First-principles data

r²SCAN run on Be2CuGaTe4 [I-42m, tetragonal], Zn dopant on a Cu site, 1/4 substitution finished: computed largest gap near E_F = 0.921 eV, computed E_gap (HOMO-LUMO) = 0.000 eV
PBEsol+SOC run on C2N2NiS2 [C2/m, monoclinic], neutral native C interstitial, 42-site supercell finished: total spin moment per cell = 9.991 Bohr magnetons, largest on-site spin moment = 1.286 Bohr magnetons, maximum absolute m_orb over all atomic sites = 0.103 Bohr magnetons
vdW-DF3-opt2 run on GeLa4P2 [Cmcm, orthorhombic], (110) facet, film 8.1 angstroms in thickness finished: DOS within ~0.2 eV of E_F = 0.851 states/eV per atom
HISS run on Ta11W [Cmmm, orthorhombic], (010) facet, film 13.9 angstroms in thickness finished: work function φ = 5.01 eV
r²SCAN run on In4AsSb3 [P-1], P substituting for As, 1 in 4 finished: energy of substitution = 0.18 eV
r²SCAN+D3(BJ) run on HgO6PdRh2 [Cmmm, orthorhombic], As dopant on an O site (2-fold site), 1/18 substitution finished: energy of substitution = 2.62 eV
r²SCAN run on O2ScY [R-3m, rhombohedral], neutral vacancy on the Sc sublattice, 28-site supercell finished: average outward displacement of the defect's nearest neighbors = 0.213 Å, largest displacement magnitude among host-lattice atoms = 0.213 Å
M05-2X run on WZ InP, Ta dopant on an In site, 1/18 substitution finished: total spin moment per cell = 2 Bohr magnetons, largest on-site spin moment = 1.234 Bohr magnetons
HSE06 run on CoO2Pt delafossite, Li dopant on a Co site, 1/7 substitution finished: energy of substitution = 0.57 eV
PET-OMat-S (machine-learned potential) run on Co2NiPd3 [P3m1, trigonal] finished: minimum optical phonon frequency ω_min at the Γ point (imaginary modes negative) = 48.99 cm^-1
vdW-DF-C09 run on Ag4AuMg2Pd5 [Cm, monoclinic] (remark: doubtful: it includes the strain energy of another functional's geometry) finished: formation energy per atom = -0.28 eV per atom
r²SCAN run on Ag3Pd13 [Amm2, orthorhombic] finished: DOS within ~0.4 eV of E_F = 1.341 states/eV per atom
r²SCAN run on CaMgGe [Pnma] finished: unit-cell parameter a = 7.497 Å, b = 4.439 Å, unit-cell edge length c = 8.335 Å [observed: b = 4.42, c = 8.34 Å (on the paper's own axes)]
PBEsol run on AgZn2GaSe4 [Pm], Pb substituting for Ga, 1 in 4 finished: computed largest gap near E_F = 0.612 eV, computed E_gap (HOMO-LUMO) = 0.000 eV
MS-B86bl run on Al2NiO4 [I4_1/amd, tetragonal] finished: DOS within ~0.4 eV of E_F = 0.427 states/eV per atom, degree of spin polarisation around E_F = -100 %, largest on-site spin moment = 1.650 Bohr magnetons
PBEsol run on In4NiPd3Sr4 [Pm, monoclinic] finished: DOS within ~0.4 eV of E_F = 0.556 states/eV per atom, E_mix (ref. SrPdIn and SrNiIn, both Pnma) = 0.790 meV atom⁻¹
r²SCAN+D3(BJ)-ATM run on BiBrO2Sr [P2_1/m, monoclinic], (010) facet, film 6.4 angstroms in thickness (remark: doubtful: the cell's symmetry or starting geometry may have kept it from a lower structure) finished: E_surf = 0.63 J m-2
r²SCAN run on BaCl6InLi [P312, trigonal], Se dopant on a Cl site, x_Se = 5.56% finished: total spin moment per cell = 1 Bohr magnetons, largest on-site spin moment = 0.650 Bohr magnetons
PBEsol run on AlCTi3 [R-3m, rhombohedral], W dopant on an Al site, 1/7 substitution finished: energy of substitution = 1.86 eV
HSE06 run on Au2Ag7InSn2 [Amm2], neutral Ag-on-Au antisite, 36-atom cell finished: DOS within ~0.4 eV of E_F = 0.273 states/eV per atom
r²SCAN run on CuCoGaO4 [Imma], Pb substituting for Co, 1 in 4 (remark: not the ground state) finished: largest on-site spin moment = 2.762 Bohr magnetons
MGGAC run on WTiSiGe3 [C2], (100) surface, 8.4 Å film finished: DOS within ~0.2 eV of E_F = 0.422 states/eV per atom
HSE03 run on Pd5Au [P4/mmm] finished: computed electronic band gap = 0.00 eV
N12 run on Ga2MnO4 [C2/m, monoclinic], (110) facet, film 5.7 angstroms in thickness (remark: not the ground state) finished: largest on-site spin moment = 4.387 Bohr magnetons
PBEsol run on IrMg3Zn8 [P3m1, trigonal], Ag dopant on a Mg site (next to 4 Mg and 12 Zn), 1/9 substitution finished: energy of substitution = -0.12 eV
PBEsol run on ordered Rb0.5Na0.5PbSb [Cm, monoclinic] finished: volume = 35.7 Å³/atom
r²SCAN+rVV10 run on D019 Fe3Sn [P63/mmc], In substituting for Fe, 1 in 18 finished: DOS within ~0.4 eV of E_F = 0.529 states/eV per atom, degree of spin polarisation around E_F = -36.59 %, total spin moment per cell = 45.48 Bohr magnetons, largest on-site spin moment = 2.829 Bohr magnetons
r²SCAN run on Pd14ScZn [P4/mmm, tetragonal], Au dopant on a Pd site (site 2 of 5), x_Au = 3.57% finished: DOS within ~0.4 eV of E_F = 0.984 states/eV per atom
PBEsol run on Al2C2La [P-3m1, trigonal] finished: minimum optical phonon frequency ω_min at the Γ point (imaginary modes negative) = 178.1 cm^-1
HSE06 run on AgCl3Sn [R-3, rhombohedral] finished: volume = 28.5 Å³/atom
GAM run on CGaV2 [P6_3/mmc, hexagonal], Ge dopant on a Ga site, 1/8 substitution finished: energy of substitution = 0.23 eV
mTASK run on MgNa2Se4Sn [I-4, tetragonal] finished: computed smallest direct gap = 3.477 eV